Calculated properties

K3RbSeTe4 (space group R3m) | HSE06+D3(BJ) | calculated minimum direct energy gap: 1.283 eV
δ′-dititanium nitride, biaxial ε_∥ = -0.8%, (001) plane | PET-MAD-S 1.6 (machine-learned potential) | volume per atom: 12 Å^3/atom; vs measured: unstrained Ti2N (I41/amd): volume 12.58 Å³/atom (diffraction)
WMo3N4 (space group Imm2, #44), -3.6% strain along [001], no Poisson relaxation | PBE | calculated energy gap: 0.0 eV
AgLiTa2S6 (space group Cmmm, #65), at 6 gigapascals | r2SCAN | longest Ta bond length in the first coordination shell: 2.402 angstrom | volumetric strain: -6.189 %
FeCoB (space group Fmmm, #69), applied [010]–[100] shear of +1.5% | PBEsol | near-Fermi-level density of states (DOS, window half-width ≈ 0.2 eV): 0.829 states/eV per atom | spin polarization around the Fermi energy: -20.01 % | largest single-site spin moment (m_max): 1.768 Bohr magnetons | elastic strain energy: 0.914 meV per atom | shear stress: 2.277 GPa
Ti2CGe MAX phase (space group P6_3/mmc, #194), +3% strain along [0001], no Poisson relaxation | LAK (remark: doubtful) | near-Fermi-level density of states (DOS, window half-width ≈ 0.2 eV): 0.399 states/eV per atom
Co2NiPt2CuAl6 (space group Pmm2, #25), +2.4% axial strain in the [001] direction | optB86b-vdW | near-Fermi-level density of states (DOS, window half-width ≈ 0.4 eV): 0.412 states/eV per atom
ZrSnS4 (space group C2/m) | PBE | near-Fermi-level density of states (DOS, window half-width ≈ 0.2 eV): 0.102 states/eV per atom
aluminum selenide (Al2Se3) (space group P6_1, #169) | PBEsol | volumetric mass density: 3.991 g/cm³ | mean nearest-neighbor separation: 2.394 angstrom | lattice constant a: 6.812 angstrom | unit-cell edge length c: 18.07 angstrom | mean first-shell distance ⟨R⟩ for the Al site: 2.469 angstrom; vs measured: Al2Se3 (defect wurtzite, P63mc): density 3.91 g/cm³
WCrTe4 (space group P-6m2, #187), biaxial ε_∥ = +1.2%, (0001) plane | rev-vdW-DF2 | near-Fermi-level density of states (DOS, window half-width ≈ 0.2 eV): 0.393 states/eV per atom | spin polarization around the Fermi energy: 74.49 % | largest single-site spin moment (m_max): 2.358 Bohr magnetons | elastic strain energy: 2.375 meV per atom | half-trace of the in-plane stress tensor (compression negative): 1.186 GPa
HfPtSi (space group F-43m) | PBE (remark: without LO-TO splitting) | top zone-centre optical mode: 252 1/cm
TaRuCN (space group R3m, #160) | AM05 | calculated minimum direct energy gap: 0.440 eV
SnGeSe4 (space group Cmmm) | TPSS | calculated energy gap: 0.0 eV
AuCuSn2 (space group P-3m1, #164) | revPBE+D3(BJ) (remark: without LO-TO splitting) | top zone-centre optical mode: 235 1/cm
tin disulfide (SnS2), 2D form, biaxial strain ε_∥ = +0.75% | LDA | electron affinity: 5.4 eV
Ge3Si13 (space group Cm), -1.6% biaxial strain in the (001) plane | PBE | longest Ge bond length in the first coordination shell: 2.452 angstrom | lattice strain Δd/d_0 of the (001) planes: 0.985 %